Compound	Symmetry	System	lab value	Theory	Remark	Result
LiH3N3C3O3Cl	R3m, #160	-	-	DFT-r2SCAN	without LO-TO splitting	top zone-centre optical mode 3214 cm-1
Si-III	-	-1.6% equibiaxial strain in (001)	unstrained Si (Ia-3): volume = 18.26 Å³/atom (diffraction)	WC	-	V/N 17.7 Å³ per atom
Ga3B2P5	R3m, #160	-	-	DFT-r2SCAN	-	conduction-band effective mass 0.41 m₀
ordered In0.5Ga0.5As0.25Sb0.75	Cm, #8	under 3 GPa	-	optB86b-vdW	-	calculated electronic band gap 0.00 eV
MgPb2SnSeS3	Pm, #6	-	-	DFT-HSE06	-	V/N 25.0 Å³ per atom
Tl2CaGeS4	I-42m	-	-	DFT-r2SCAN	-	E_form -0.95 eV per atom
RbAgSe	P63/mmc, #194	-	-	GW (G0W0 from HSE06)	-	calculated electronic band gap 1.26 eV
A15 Cr3Ge	-	-2% equibiaxial strain in (001)	-	DFT-r2SCAN	without LO-TO splitting	top zone-centre optical mode 359 cm-1
ordered MoS0.5Se0.5Te	R3m, #160	+2.4% equibiaxial strain in (0001)	-	revPBE0	-	calculated minimum direct band gap 1.884 eV
ordered In0.5Ga0.5S	R3m, #160	-3% equibiaxial strain in (0001)	-	HSE06+D3(BJ)	-	calculated electronic band gap 2.54 eV
TaNi6Ga	P-6m2	-	-	DFT-r2SCAN	-	density of electronic states g(E) within roughly 0.2 eV on either side of the Fermi level 0.427 states/eV per atom
ordered SrZnGe0.5Sn0.5	P-6m2, #187	using the Ba2Zn2GeSn cell parameters	-	WC	doubtful	density of electronic states g(E) within roughly 0.2 eV on either side of the Fermi level 0.233 states/eV per atom
CeY3Ag2	P4/mmm	-	-	DFT-PBEsol	-	V/N 24.7 Å³ per atom
LaFeF6	Fm-3m, #225	-	-	DFT-HSE06	-	lattice parameter along the a axis 8.533 Å; crystallographic density D_x 3.301 g/cm³; average nearest-neighbor distance 1.985 Å; shortest bond length from Fe to its first coordination sphere 1.936 Å; longest Fe bond length in the first coordination shell 1.936 Å
BaV2As2O11	R-3m	-	-	MACE-MPA-0 (machine-learned potential)	-	frequency of the lowest Γ-point optical mode (negative values denote imaginary frequencies) -344.8 cm-1
Sc2RuZn2	I4/mmm, #139	-	-	PET-OMat-S (machine-learned potential)	-	frequency of the lowest Γ-point optical mode (negative values denote imaginary frequencies) 107.3 cm-1
Li6NO5I	F-43m	-	-	SevenNet-l3i5 (machine-learned potential)	-	longitudinal sound speed in the polycrystalline material 5.697 km/s; shear sound speed (polycrystalline) 3.291 km/s; Θ_D (elastic) 482.9 K
Ag3CuCl4	I-42m	+2.4% biaxial strain in the (100) plane	-	GFN1-xTB (tight binding)	-	calculated minimum direct band gap 1.821 eV
TiAlO3	R-3, #148	+0.5% equibiaxial strain in (0001)	-	DFT-r2SCAN	-	net magnetic moment μ 0.20 Bohr magnetons per atom
YRuPdSi2	I-4m2	-	-	DFT-r2SCAN	-	E_form -0.97 eV per atom
zinc blende HgTe	-	-1.2% equibiaxial strain in (001)	unstrained HgTe (F-43m): volume = 33.70 Å³/atom (diffraction)	rVV10	-	V/N 37.2 Å³ per atom
ordered TlI0.5Cl0.5	Amm2, #38	-0.5% equibiaxial strain in (001)	-	rVV10	without LO-TO splitting	top zone-centre optical mode 106 cm-1
GaAlAsSb	Pmc21	-0.5% biaxial strain in the (100) plane	-	SCAN0	-	calculated electronic band gap 1.66 eV
Cr2WNi9	P-3m1	-	-	AM05	doubtful: it includes the strain energy of another functional's geometry	formation energy referenced to the Pm-3m phases of CrNi3 and WNi3 -49.88 meV atom⁻¹